Simulation summary

According to SCAN, a sheet of SnHfSe4 has a calculated bandgap energy of 0.00 eV. According to PBE+D3(BJ), a sheet of ordered HfSSe0.5Te0.5 (space group Pm) (2 layers thick) has a calculated bandgap energy of 0.00 eV. At the revPBE level, Sn2CuAu (space group Pnnm) shows a calculated bandgap energy of 0.00 eV. Measurements on MgTe (F-43m) find a band gap of 3.6 eV. According to vdW-DF-cx, MgTe (space group P6_3mc) has a calculated bandgap energy of 2.55 eV. According to DFT (LDA), the Nb2Ta2BC (10-10) surface (space group P-3m1) (slab thickness = 5.4 Å) has a calculated bandgap energy of 0.00 eV. According to r²SCANh, Cd3SeS2 (space group Imm2) has a calculated bandgap energy of 1.89 eV. Experiment gives bulk GaTlS2 (monoclinic layered, C2/c) a band gap of 2.55 eV (10 K). According to DFT (LDA), a sheet of GaTlS2 (space group P3m1) (4 layers thick) has a calculated bandgap energy of 0.00 eV. According to rVV10, ordered Al0.25In0.75N (space group Pm-3m) has a calculated bandgap energy of 0.33 eV. According to DFT-PBE, the Al3Rh2Ir (001) surface (space group C2/m) (slab thickness = 19.0 Å) has a calculated bandgap energy of 0.00 eV. Measurements on bulk AlN (zincblende, F-43m) find a band gap of 5.4 eV (298 K). According to HSE06@PBE, the zinc blende AlN (110) surface (slab thickness = 9.3 Å) has a calculated bandgap energy of 3.92 eV. Experiment gives Sn (I41/amd) a band gap of 0 eV (a metal, no gap). According to vdW-DF-cx, beta-Sn has a calculated bandgap energy of 0.00 eV. When InP (phase not stated) is measured, the band gap is 1.35 eV (p-type layer). At the DFT (LDA) level, InP (space group P4/nmm) shows a calculated bandgap energy of 0.00 eV. At the DFT-r2SCAN level, Ti2GeNiSi2 (space group C2) shows a calculated bandgap energy of 0.00 eV. According to DFT-PBEsol, the (010) surface of ScInN2 (space group C2/m) (4.8 Å film) has a calculated bandgap energy of 0.00 eV. Measurements on bulk HfS2 (P-3m1) find a band gap of 1.96 eV (indirect). At the PBE0@PBE level, a sheet of 1T-HfS2 (2 layers thick) shows a calculated bandgap energy of 2.71 eV. At the r²SCAN+rVV10 level, a sheet of ordered WS1.5Te0.5 (space group Pmn2_1) (2 layers thick) shows a calculated bandgap energy of 0.76 eV. According to HSEsol, a sheet of Ti2STe2Se has a calculated bandgap energy of 0.00 eV. According to DFT (LDA), the Al2CS (11-20) surface (space group R3m) (slab thickness = 6.9 Å) has a calculated bandgap energy of 1.03 eV. As measured, Pd2LaSb2 (P4/nmm) has a band gap of 0 eV (a metal, no gap). At the AM05 level, Pd2LaSb2 (space group P4/nmm) shows a calculated bandgap energy of 0.00 eV. At the DFT-r2SCAN level, the ordered HgSe0.5Te0.5 (11-20) surface (space group P3m1) (slab thickness = 8.8 Å) shows a calculated bandgap energy of 1.07 eV. In the lab, bulk GaAs0.5Sb0.5 (alloy, F-43m) shows a band gap of 0.81 eV. At the DFT-PBEsol level, the CuPt-type GaAs0.5Sb0.5 (11-20) surface (slab thickness = 8.3 Å) shows a calculated bandgap energy of 0.76 eV. According to DFT (LDA), Hf2CH (space group R-3m) has a calculated bandgap energy of 0.00 eV. According to HSE06@PBE, ordered In0.5Ga0.5Se (space group R3m) (remark: doubtful: the step to a band edge, which was taken from another method's bands, may not hold here) has a calculated bandgap energy of 0.74 eV. According to revPBE+D3(BJ), a sheet of SnCuO2 (space group P4mm) (1 layer thick) has a calculated bandgap energy of 0.00 eV. In the lab, SnCdCu2S4 (I-42m) shows a band gap of 1.41 eV. According to DFT (LDA), SnCdCu2S4 (space group Fmm2) has a calculated bandgap energy of 0.00 eV. According to PBE0@PBE, the SnGe2SeTe2 (11-20) surface (space group P3m1) (slab thickness = 6.3 Å) has a calculated bandgap energy of 1.32 eV. Measurements on bulk CaCl2 (Pnnm) find a band gap of 10.5 eV (single crystal, XPS and quantum yield). At the DFT-PBE level, the CaCl2 (111) surface (space group Fm-3m) (slab thickness = 7.6 Å) shows a calculated bandgap energy of 5.13 eV. At the DFT-r2SCAN level, InSbSeTe2 (space group Pm) (remark: doubtful: so small a gap may close between the k-points) shows a calculated bandgap energy of 0.07 eV. According to DFT-PBE, the Ru2TaTi (110) surface (space group P4/mmm) (slab thickness = 6.5 Å) has a calculated bandgap energy of 0.00 eV. In the lab, bulk RuZrP (C37, Pnma) shows a band gap of 0 eV (a metal, no gap). According to DFT-PBE, the o-RuZrP (001) surface (slab thickness = 3.6 Å) has a calculated bandgap energy of 0.00 eV. According to DFT-PBEsol, a sheet of Mo2WS6 has a calculated bandgap energy of 1.73 eV. As measured, bulk ZrTiO4 (alloy, Pbcn) has a band gap of 3.65 eV (diffuse reflectance at room temperature). At the DFT-PBEsol level, the (001) surface of ZrTiO4 (space group P2/c) (7.6 Å film) shows a calculated bandgap energy of 2.47 eV.